| Crystal | Space group | Method | Average volume per atom [Å³/atom] | experiment |
|---|---|---|---|---|
| La5GeS5 | C2/m | r2SCAN+rVV10 | 29 | - |
| NaLiPbBr4 | Imma | r2SCAN+rVV10 | 30 | - |
| Fr2Pb2Ge2O7 | P-3m1 | DFT-r2SCAN | 21 | - |
| Cs2AgCaF6 | P4/mmm | DFT-r2SCAN | 18 | - |
| LiSn2IBr4 | C2/m | r2SCAN+rVV10 | 29 | - |
| Zr6Al2P | P-62m | DFT-r2SCAN | 20 | - |
| C18H10F4 | P-1 | r2SCAN+rVV10 | 10 | volume 10.46 Å³/atom (296 K, diffraction) |
| Fe4GeO8 | C2/m | r2SCAN+U | 11 | - |
| Tl2VBr4F2 | I4/mmm | r2SCAN+U+rVV10 | 26 | - |
| Ta2VFe5B2 | P4/mbm | DFT-r2SCAN | 11 | - |
| Li2Ti3O7 | P21/m | DFT-r2SCAN | 11 | - |
| K2Hg2NiBr8 | P-1 | r2SCAN+U+rVV10 | 30 | - |
| BaLaZnRuO6 | P1 | DFT-r2SCAN | 13 | - |
| Cs3P2 | C2/c | r2SCAN+rVV10 | 37 | - |
| Ca2Pt2As | Immm | DFT-r2SCAN | 21 | - |
| FeSn3 | Cmce | DFT-r2SCAN | 23 | - |
| CsAgCeBr5 | C2/c | r2SCAN+U | 40 | - |
| Na3PuV2Se6 | C2/m | DFT-r2SCAN | 23 | - |
| Eu3Ga8 | Immm | DFT-r2SCAN | 22 | volume 22.66 Å³/atom (diffraction) |
| Mn3Fe2 | R-3m | DFT-r2SCAN | 14 | - |
| Ce5AsS4 | I4/mmm | DFT-r2SCAN | 25 | - |
| DyTiSi | P4/nmm | DFT-r2SCAN | 21 | - |
| FrCeCdSe3 | Cmcm | r2SCAN+rVV10 | 34 | - |
| rock-salt CsCl | Fm-3m | r2SCAN+rVV10 | 41 | volume 43.24 Å³/atom (diffraction) |
| CaMgZnGa2 | I-4m2 | DFT-r2SCAN | 20 | - |
| NaCrTiS4 | Cm | DFT-r2SCAN | 20 | - |
| C20H15NO | P-1 | r2SCAN+rVV10 | 9 | - |
| Li2NbVOs2Ge2 | P-4m2 | DFT-r2SCAN | 14 | - |
| Ba2Np3Se8 | C2/m | r2SCAN+rVV10 | 34 | - |
| RbLaTe2O8 | C2/c | DFT-r2SCAN | 14 | - |
| Zr4MnPd | P4/mcc | DFT-r2SCAN | 20 | - |
| La3Ni3Al2 | Pnma | DFT-r2SCAN | 22 | - |